Within PBE0, Cs2NaRhF6 (Fm-3m) is found to have a theoretical smallest direct gap of 5.003 eV. Ta4MoW5 (P4/mmm) was studied in r²SCAN, where its volume equals 16.6 Å³/atom. MgNi2Sb (Fm-3m) was studied in GGA-PBEsol, where its density of states within about 0.2 eV of the Fermi level equals 0.416 states/eV per atom and its mean Fermi velocity equals 6.329 10⁵ m/s. CdIn2SiN4 (I-42m, No. 121) was studied in PET-OMat-S (machine-learned potential), where its formation energy equals -0.27 eV/atom. In4GaAsSb4 (Imm2, No. 44) (at 6 GPa) was studied in PET-OMat-S (machine-learned potential), where its volume equals 30.1 Å³/atom. Rh2NiAl3 (P4/mmm, No. 123) was studied in r²SCAN, where its volume equals 12.7 Å³/atom. zircon-type yttrium orthovanadate (+3% shear strain between [001] and [100]) was studied in MACE-MPA-0+D3(BJ) (machine-learned potential), where its lowest optical phonon at the zone centre (negative if imaginary) equals 101.5 cm⁻¹. MgCu4Sn (F-43m, No. 216) was studied in AM05, where its density of states within about 0.2 eV of the Fermi level equals 0.153 states/eV per atom. Cu2MnSiSe2Te2 (Fmm2, No. 42) was studied in HSE06, where its magnetic moment equals 0.62 μB/atom. Ta2NbCo6Ga3 (Immm, No. 71) was studied in PBEsol+DMFT, where its largest lasting moment of a d shell in the paramagnet equals 0.536 μB, its largest instantaneous moment of a d shell equals 1.696 μB and its mass enhancement of the quasiparticles equals 1.943. MgCdSeTe (I212121, No. 24) was studied in r²SCAN, where its hole mass (harmonic mean over directions) equals 0.384 m_e, its shear modulus (Hill average) equals 15.04 GPa, its Young's modulus (Hill average) equals 40.54 GPa, its Poisson's ratio (Hill average) equals 0.347 and its longitudinal speed of sound in a polycrystal equals 3.731 km/s. Within PET-OMat-S (machine-learned potential), Ti2Te (I4/mmm, No. 139) is found to have a formation energy of -0.39 eV/atom. Mn3Sn (Pm-3m, No. 221) was studied in GGA-PBEsol (remark: not the ground state), where its volume equals 13.4 Å³/atom. Measurements on Mn3Sn (P63/mmc) find a volume of 15.77 Å³/atom (diffraction). Ti6Al2O (Fm-3m, No. 225) was studied in r²SCAN+D3(BJ), where its formation energy equals -0.93 eV/atom. Within optB88-vdW, Sc6O (P-31m) (at 1.5 GPa) is found to have a volume of 20.1 Å³/atom. SrPdSi3 (I4mm, No. 107) was studied in PET-OMAD-S (machine-learned potential) (remark: without LO-TO splitting), where its highest zone-center phonon equals 363 cm-1. Within LDA, W2HfSi2C5 (P3m1, No. 156) (remark: doubtful: it includes the strain energy of another functional's geometry) is found to have a formation energy of 0.27 eV/atom. Within GGA-PBEsol, LaHfNi (P4/nmm) is found to have a density of states within about 0.2 eV of the Fermi level of 0.861 states/eV per atom, a shear modulus (Hill average) of 28.45 GPa, a Young's modulus (Hill average) of 76.72 GPa, an elastic constant C11 of 130.7 GPa, an elastic constant C12 of 55.06 GPa and an elastic constant C13 of 63.39 GPa. HfTaCu (I4mm, No. 107) was studied in PBEsol+SOC, where its density of states within about 0.2 eV of the Fermi level equals 1.119 states/eV per atom and its mean Fermi velocity equals 3.052 10⁵ m/s. Within PET-OMAD-S (machine-learned potential), PtAgZn2 (Fm-3m, No. 225) is found to have an elastic constant C11 of 144.7 GPa, an elastic constant C12 of 145.4 GPa and an elastic constant C44 of 74.43 GPa. Within GGA-PBEsol, HgZn4S5 (I-4, No. 82) (+1.6% biaxial strain in the (001) plane, other dimensions held) is found to have a lowest optical phonon at the zone centre (negative if imaginary) of 56.28 cm⁻¹. Within GGA-PBEsol, Zn2PdPt3Si4 (C2, No. 5) is found to have a density of states within about 0.4 eV of the Fermi level of 0.287 states/eV per atom, a shear modulus (Hill average) of 58.18 GPa, a Young's modulus (Hill average) of 154.9 GPa, a highest zone-centre vibration of the computed cell of 434.0 cm⁻¹, an energy of mixing from ZnPt2Si2 and ZnPd2Si2 in the C2/m structure of -3.569 meV/atom and a Poisson's ratio (Hill average) of 0.331. ZrMoN2 (P312, No. 149) (on the lattice of TiMoN2) was studied in GGA-PBEsol, where its resistivity at 300 K equals 35.5 μΩ cm. Within GGA-PBEsol, TaNbRu3Co3 (P4mm, No. 99) is found to have an elastic constant C44 of 184.1 GPa, a Poisson's ratio (Hill average) of 0.293, a longitudinal speed of sound in a polycrystal of 6.184 km/s, a transverse speed of sound in a polycrystal of 3.345 km/s and an elastic Debye temperature of 472.9 K.